Cd2SnO4 (Pbam, #55); r²SCAN; volume 12.7 Å³ per atom [observed: volume 12.51 Å³/atom (diffraction)]
Sb3Se4 (R-3m, #166); rVV10; volume 28.4 Å³ per atom
KNa2Au3P2 (R-3m, #166); LDA; volume 21.7 Å³ per atom
K10PdPtAg2O4 (I4/mmm, #139); SevenNet-0 (machine-learned potential); volume 30.0 Å³ per atom
Mg6Rh2Pd (P-3m1, #164); r²SCAN; volume 16.7 Å³ per atom
Co8InGaAl6 (Fmmm, #69); PBEsol; volume 11.7 Å³ per atom
Li2SrAsH (Cmcm, #63); HSE06; volume 17.1 Å³ per atom
Ge3SSeTe (Cm, #8); PET-OMat-S (machine-learned potential); volume 24.7 Å³ per atom
CaAgBi (Pnma, #62); PBEsol0; volume 25.7 Å³ per atom
SrScAgSeTe2 (Cmcm, #63); HSE06; volume 27.3 Å³ per atom
Cu2HgSnSeS3 (Cm, #8); PBEsol; volume 21.7 Å³ per atom
half-Heusler NaCdAs; PBEsol; volume 23.0 Å³ per atom [observed: NaCdAs (Pnma): volume 22.71 Å³/atom (diffraction)]